Within r2SCAN, HfTi2SiC4 (space group P3m1) ((0001)-plane biaxial strain: +0.8%) is found to have a length of lattice vector a of 3.395 angstrom, a cell parameter along the c axis of 10.51 angstrom, a theoretical density of 5.545 g/cm3, an average nearest-neighbor distance ⟨d_NN⟩ of 1.989 angstrom, a minimum distance from Si to its nearest neighbors of 1.847 angstrom and a longest center-to-vertex distance in the Si coordination polyhedron of 2.025 angstrom.
Ag2CdSe4 (space group I41/a) (at a pressure of 8 GPa) was studied in r2SCAN, where its length of lattice vector a equals 6.283 angstrom, its cell parameter along the c axis equals 14.52 angstrom, its theoretical density equals 7.463 g/cm3, its average nearest-neighbor distance ⟨d_NN⟩ equals 2.514 angstrom, its minimum distance from Ag to its nearest neighbors equals 2.570 angstrom and its longest center-to-vertex distance in the Ag coordination polyhedron equals 2.609 angstrom.
Within HSE06, KRbMg3GeP4 (space group P2) (-2.4% uniaxial strain along [001]) is found to have a length of lattice vector a of 5.984 angstrom, a unit-cell parameter b of 5.989 angstrom, a cell parameter along the c axis of 7.473 angstrom, a theoretical density of 2.604 g/cm3, an average nearest-neighbor distance ⟨d_NN⟩ of 2.669 angstrom and a minimum distance from P to its nearest neighbors of 2.393 angstrom.
ordered Mg0.5Cd0.5S0.75Se0.25 (space group P3m1) was studied in HSE06, where its length of lattice vector a equals 4.140 angstrom, its cell parameter along the c axis equals 13.44 angstrom, its theoretical density equals 3.735 g/cm3 and its average nearest-neighbor distance ⟨d_NN⟩ equals 2.507 angstrom.
In the lab, unstrained ZnSnO3 (R3c) shows a = 5.262, c = 14.003 Å (powder). LiNbO3-type ZnSnO3 ((11-20)-plane biaxial strain: +1%) was studied in r2SCAN, where its length of lattice vector a equals 5.298 angstrom, its cell parameter along the c axis equals 14.16 angstrom, its theoretical density equals 6.780 g/cm3, its average nearest-neighbor distance ⟨d_NN⟩ equals 2.005 angstrom, its minimum distance from Sn to its nearest neighbors equals 2.042 angstrom and its longest center-to-vertex distance in the Sn coordination polyhedron equals 2.116 angstrom.
Within r2SCAN, WRu2Ni (space group P4/mmm) is found to have a length of lattice vector a of 3.821 angstrom, a cell parameter along the c axis of 3.643 angstrom, a theoretical density of 13.88 g/cm3, an average nearest-neighbor distance ⟨d_NN⟩ of 2.640 angstrom, a minimum distance from Ru to its nearest neighbors of 2.640 angstrom and a longest center-to-vertex distance in the Ru coordination polyhedron of 2.702 angstrom.
Sc2H2IBr3 (space group P3m1) was studied in r²SCAN+D3(BJ), where its length of lattice vector a equals 3.643 angstrom, its cell parameter along the c axis equals 14.18 angstrom, its theoretical density equals 4.673 g/cm3 and its average nearest-neighbor distance ⟨d_NN⟩ equals 2.457 angstrom.
CoNiSi2 (space group Pmc21) was studied in r2SCAN, where its length of lattice vector a equals 3.151 angstrom, its unit-cell parameter b equals 5.750 angstrom, its cell parameter along the c axis equals 5.157 angstrom, its theoretical density equals 6.177 g/cm3 and its average nearest-neighbor distance ⟨d_NN⟩ equals 2.257 angstrom.
Within r2SCAN, InGa3NP2As (space group Pmm2) ((001)-plane biaxial strain: +1.5%) is found to have a length of lattice vector a of 3.887 angstrom, a unit-cell parameter b of 7.706 angstrom, a cell parameter along the c axis of 5.280 angstrom, a theoretical density of 4.986 g/cm3, an average nearest-neighbor distance ⟨d_NN⟩ of 2.202 angstrom and a minimum distance from Ga to its nearest neighbors of 1.980 angstrom.
Within r2SCAN, MoPd4 (space group R-3m) is found to have a length of lattice vector a of 2.764 angstrom, a cell parameter along the c axis of 33.96 angstrom, a theoretical density of 11.57 g/cm3 and an average nearest-neighbor distance ⟨d_NN⟩ of 2.740 angstrom.
As measured, KInS2 (I4/mcm) has a = 7.769, c = 6.672 Å (TlSe type, 298 K). TlSe-type KInS2 (space group I4/mcm) was studied in r2SCAN, where its length of lattice vector a equals 7.809 angstrom, its cell parameter along the c axis equals 6.717 angstrom, its theoretical density equals 3.535 g/cm3 and its average nearest-neighbor distance ⟨d_NN⟩ equals 2.713 angstrom.
Within r2SCAN, Ag2CuTaTe4 (space group P-42m) (at a pressure of 3 GPa) is found to have a length of lattice vector a of 6.177 angstrom, a cell parameter along the c axis of 5.861 angstrom, a theoretical density of 7.209 g/cm3, an average nearest-neighbor distance ⟨d_NN⟩ of 2.596 angstrom, a minimum distance from Te to its nearest neighbors of 2.532 angstrom and a longest center-to-vertex distance in the Te coordination polyhedron of 2.710 angstrom.
ordered Ga0.6Al0.4P0.6Sb0.4 (space group Imm2) ((001)-plane biaxial strain: -2%) was studied in r2SCAN, where its length of lattice vector a equals 3.973 angstrom, its unit-cell parameter b equals 19.94 angstrom, its cell parameter along the c axis equals 5.797 angstrom, its theoretical density equals 4.336 g/cm3, its average nearest-neighbor distance ⟨d_NN⟩ equals 2.403 angstrom and its minimum distance from Sb to its nearest neighbors equals 2.571 angstrom.
Ti4CuAl3 (space group P3m1) was studied in r2SCAN, where its length of lattice vector a equals 2.876 angstrom, its cell parameter along the c axis equals 17.93 angstrom, its theoretical density equals 4.344 g/cm3 and its average nearest-neighbor distance ⟨d_NN⟩ equals 2.750 angstrom.
Hf6N2O (space group P-31m) (at 5 GPa) was studied in r2SCAN, where its length of lattice vector a equals 5.528 angstrom, its cell parameter along the c axis equals 5.068 angstrom, its theoretical density equals 13.80 g/cm3, its average nearest-neighbor distance ⟨d_NN⟩ equals 2.226 angstrom, its minimum distance from Hf to its nearest neighbors equals 2.223 angstrom and its longest center-to-vertex distance in the Hf coordination polyhedron equals 2.256 angstrom.
Within PBEsol, LiNi2P2 (space group Fmmm) is found to have a length of lattice vector a of 5.260 angstrom, a unit-cell parameter b of 5.283 angstrom, a cell parameter along the c axis of 9.089 angstrom, a theoretical density of 4.899 g/cm3, an average nearest-neighbor distance ⟨d_NN⟩ of 2.318 angstrom and an average distance from P to its 5 nearest neighbors of 2.202 angstrom.
Within r2SCAN, SrMg3Ag2 (space group P6/mmm) is found to have a length of lattice vector a of 6.047 angstrom, a cell parameter along the c axis of 4.578 angstrom, a theoretical density of 4.310 g/cm3 and an average nearest-neighbor distance ⟨d_NN⟩ of 2.981 angstrom.
Ca2Al2Se5 (space group P-3m1) (+0.5% biaxial strain in the (0001) plane) was studied in HSE06+D3, where its length of lattice vector a equals 4.026 angstrom, its cell parameter along the c axis equals 16.77 angstrom, its theoretical density equals 3.731 g/cm3, its average nearest-neighbor distance ⟨d_NN⟩ equals 2.530 angstrom, its minimum distance from Ca to its nearest neighbors equals 2.852 angstrom and its longest center-to-vertex distance in the Ca coordination polyhedron equals 2.917 angstrom.
Measurements on unstrained CdS (hexagonal, P63mc) find a = 4.136, c = 6.714 Å (300 K) and a density of 4.82 g/cm³ (298 K). wurtzite CdS (space group P63mc) (under uniaxial strain of +1% in the [0001] direction) was studied in r2SCAN, where its length of lattice vector a equals 4.151 angstrom, its cell parameter along the c axis equals 6.834 angstrom, its theoretical density equals 4.706 g/cm3, its average nearest-neighbor distance ⟨d_NN⟩ equals 2.547 angstrom, its minimum distance from Cd to its nearest neighbors equals 2.547 angstrom and its longest center-to-vertex distance in the Cd coordination polyhedron equals 2.555 angstrom.
ordered Sn0.125Ge0.125Si0.75 (space group Pm) was studied in r2SCAN, where its length of lattice vector a equals 6.524 angstrom, its unit-cell parameter b equals 3.943 angstrom, its cell parameter along the c axis equals 6.851 angstrom, its theoretical density equals 3.390 g/cm3, its average nearest-neighbor distance ⟨d_NN⟩ equals 2.385 angstrom and its β (conventional cell) equals 90.02 °.
CsK2BiF6 (space group R3) (at a pressure of 3 GPa) was studied in r2SCAN, where its length of lattice vector a equals 6.682 angstrom, its cell parameter along the c axis equals 14.91 angstrom, its theoretical density equals 4.616 g/cm3, its average nearest-neighbor distance ⟨d_NN⟩ equals 2.353 angstrom, its minimum distance from K to its nearest neighbors equals 2.498 angstrom and its longest center-to-vertex distance in the K coordination polyhedron equals 2.609 angstrom.
Within r2SCAN, B7P2As3Sb2 (space group R3m) is found to have a length of lattice vector a of 3.433 angstrom, a cell parameter along the c axis of 58.98 angstrom, a theoretical density of 5.014 g/cm3 and an average nearest-neighbor distance ⟨d_NN⟩ of 2.047 angstrom.
Within r2SCAN, Sr3Sc2O6 (space group I4/mmm) ((001)-plane biaxial strain: -1.2%) is found to have a length of lattice vector a of 4.008 angstrom, a cell parameter along the c axis of 20.24 angstrom, a theoretical density of 4.584 g/cm3, an average nearest-neighbor distance ⟨d_NN⟩ of 2.134 angstrom, a minimum distance from Sr to its nearest neighbors of 2.420 angstrom and a longest center-to-vertex distance in the Sr coordination polyhedron of 2.603 angstrom.
CsNa2Bi (space group Pmmn) was studied in HSE06, where its length of lattice vector a equals 5.512 angstrom, its unit-cell parameter b equals 7.661 angstrom, its cell parameter along the c axis equals 7.837 angstrom, its theoretical density equals 3.892 g/cm3, its average nearest-neighbor distance ⟨d_NN⟩ equals 3.449 angstrom and its minimum distance from Na to its nearest neighbors equals 3.232 angstrom.
Rh3NiGa2 (space group P-3m1) was studied in r2SCAN, where its length of lattice vector a equals 4.206 angstrom, its cell parameter along the c axis equals 5.152 angstrom, its theoretical density equals 10.66 g/cm3 and its average nearest-neighbor distance ⟨d_NN⟩ equals 2.541 angstrom.
Zr3MnO (space group Pm-3m) was studied in r2SCAN, where its length of lattice vector a equals 4.449 angstrom, its theoretical density equals 6.500 g/cm3, its average nearest-neighbor distance ⟨d_NN⟩ equals 2.409 angstrom, its minimum distance from O to its nearest neighbors equals 2.224 angstrom and its longest center-to-vertex distance in the O coordination polyhedron equals 2.224 angstrom.
Within r2SCAN, GaAlS2Se (space group Cm) (under uniaxial strain of +2.4% in the [010] direction) is found to have a length of lattice vector a of 12.41 angstrom, a unit-cell parameter b of 3.838 angstrom, a cell parameter along the c axis of 5.406 angstrom, a theoretical density of 3.406 g/cm3, an average nearest-neighbor distance ⟨d_NN⟩ of 2.264 angstrom and a minimum distance from S to its nearest neighbors of 2.181 angstrom.
Nb2VCN2 (space group Amm2) was studied in r2SCAN, where its length of lattice vector a equals 2.796 angstrom, its unit-cell parameter b equals 2.930 angstrom, its cell parameter along the c axis equals 15.14 angstrom, its theoretical density equals 7.412 g/cm3, its average nearest-neighbor distance ⟨d_NN⟩ equals 2.170 angstrom and its average distance from V to its 6 nearest neighbors equals 2.144 angstrom.
Within r2SCAN, Rh5Ag (space group P4/mmm) (at a pressure of 4 GPa) is found to have a length of lattice vector a of 2.693 angstrom, a cell parameter along the c axis of 11.64 angstrom, a theoretical density of 12.25 g/cm3, an average nearest-neighbor distance ⟨d_NN⟩ of 2.649 angstrom and a ⟨d_NN⟩ (Ag site, 12-fold coordination) of 2.793 angstrom.
As measured, Ba2SnO4 (I4/mmm) has a = 4.13, c = 13.27 Å. As measured, Ba2SnO4 (I4/mmm) has a density of 6.4 g/cm³ (nanostructure, experimental, nanocrystalline powder, hydrostatic in toluene). Ruddlesden-Popper Ba2SnO4 (space group I4/mmm) was studied in r2SCAN, where its length of lattice vector a equals 4.161 angstrom, its cell parameter along the c axis equals 13.32 angstrom, its theoretical density equals 6.587 g/cm3, its average nearest-neighbor distance ⟨d_NN⟩ equals 2.236 angstrom and its average distance from Sn to its 6 nearest neighbors equals 2.078 angstrom.
In the lab, SnS2 (P63mc) shows a = 3.65, c = 11.8 Å (berndtite-4H). In the lab, SnS2 (berndtite, P-3m1) shows a density of 4.5 g/cm³ (synthetic). 4H-SnS2 was studied in HSE06+D3, where its length of lattice vector a equals 3.648 angstrom, its cell parameter along the c axis equals 12.17 angstrom, its theoretical density equals 4.329 g/cm3, its average nearest-neighbor distance ⟨d_NN⟩ equals 2.557 angstrom, its minimum distance from Sn to its nearest neighbors equals 2.557 angstrom and its longest center-to-vertex distance in the Sn coordination polyhedron equals 2.557 angstrom.
SnGe (space group F-43m) (at 1.5 GPa) was studied in r2SCAN, where its length of lattice vector a equals 6.075 angstrom, its theoretical density equals 5.668 g/cm3, its average nearest-neighbor distance ⟨d_NN⟩ equals 2.631 angstrom, its minimum distance from Sn to its nearest neighbors equals 2.631 angstrom, its longest center-to-vertex distance in the Sn coordination polyhedron equals 2.631 angstrom and its ΔV/V_0 equals -2.528 %.